Simulation summary

Compound & Space group & Case & Functional & Remark & Result & experiment \\
\hline
H4FeMnO4 & P2/m & - & rVV10 & not the ground state & highest spin magnetic moment among all atomic sites 4.181 μB & - \\
güggenite (MgCu2O3) & - & (100) facet, 8.1 Å thick film & DFT-PBE & - & highest spin magnetic moment among all atomic sites 0.064 μB & - \\
Ni4TiSiO8 & F-43m & - & PBE+U & - & highest spin magnetic moment among all atomic sites 1.788 μB & - \\
Mg3CdS4 & R3m & In replacing Cd (InCd), -1.5% biaxial strain in the (111) plane, 1/4 doping & WC & - & highest spin magnetic moment among all atomic sites 0.167 μB & - \\
Bi2AlRuO6 & R-3 & - & DFT-PBEsol & - & highest spin magnetic moment among all atomic sites 0.719 μB; energy relative to the composition-weighted average of BiRuO3 and BiAlO3 in their R3c forms 35.01 meV atom⁻¹ & - \\
GeSi2N4 & P21/m & neutral Si monovacancy (VSi) (site 2 of 2), 28 atoms/cell & PBE+D3(BJ) & - & highest spin magnetic moment among all atomic sites 0.841 μB & - \\
MnBi2Te4 & R-3m & - & PBE+U & - & highest spin magnetic moment among all atomic sites 4.498 μB & ordered moment = 4.04 μB (for Mn, 10 K, neutron powder diffraction) \\
rutile-type NiF2 & - & - & DFT-PBEsol & - & highest spin magnetic moment among all atomic sites 1.584 μB & ordered moment = 2 μB (rutile, for Ni) \\
MgMnO2 & C2/m & - & DFT (r2SCAN) & - & highest spin magnetic moment among all atomic sites 4.483 μB & - \\
Sr2RuNbO6 & I4/m & - & HSE03 & - & highest spin magnetic moment among all atomic sites 0.631 μB & - \\
CdCl2-type NiCl2 & R-3m & sheet, 2 layers & r²SCAN0 & - & highest spin magnetic moment among all atomic sites 1.724 μB & - \\
YScGaN3 & P3m1 & C replacing N (CN) (next to 3 Ga and 3 Sc), site fraction 1/12 & PBE+D2 & - & highest spin magnetic moment among all atomic sites 0.349 μB & - \\
CoAu3 & Pm-3m & - & DFT-PBE & not the ground state & highest spin magnetic moment among all atomic sites 1.755 μB & - \\
hexagonal Gd2O3 (0001) surface & - & 5.8 Å thick film & DFT-PBEsol & - & highest spin magnetic moment among all atomic sites 6.760 μB & - \\
KCrSbAsS7 & P1 & - & PBEsol0 & - & highest spin magnetic moment among all atomic sites 2.910 μB & - \\
VNbO4 (100) surface & I-4m2 & 5.8 Å thick film & DFT-PBE & - & highest spin magnetic moment among all atomic sites 1.517 μB & - \\
Ni2SbPS6 & P31m & sheet, 1L & rev-vdW-DF2 & - & highest spin magnetic moment among all atomic sites 0.583 μB & - \\
NaLiTaNbO6 & R3 & neutral Nb on the Na site (NbNa), 40 atoms/cell & DFT-PBEsol & doubtful & highest spin magnetic moment among all atomic sites 0.612 μB & - \\
cubic K2CrF6 & - & - & revPBE & - & highest spin magnetic moment among all atomic sites 1.678 μB & - \\
AlAs & Imm2 & Pb substituting for Al, under -1.5% of biaxial strain in the (110) plane, 1 in 16 & DFT (r2SCAN) & - & highest spin magnetic moment among all atomic sites 0.103 μB & - \\
HfSiC2 & R3m & Sb replacing Si (SbSi), +2.25% biaxial strain in the (0001) plane (indexed on the ordered cell), 1 in 7 & DFT-PBE & - & highest spin magnetic moment among all atomic sites 0.080 μB & - \\
Se & P3121 & neutral monovacancy (VSe), 27 atoms/cell & DFT (LDA) & - & highest spin magnetic moment among all atomic sites 0.000 μB & - \\
EuCo2Si2 (101) surface & I4/mmm & 10.9 Å thick film & DFT-PBE & - & highest spin magnetic moment among all atomic sites 6.489 μB & - \\
VCoSb & F-43m & - & vdW-DF-cx & - & highest spin magnetic moment among all atomic sites 1.163 μB & - \\